At the rVV10 level, C12H7NO3 (space group P-1) shows a volume per atom of 9.6 Å^3/atom. Experiment gives it a volume of 10.20 Å³/atom (293 K, diffraction).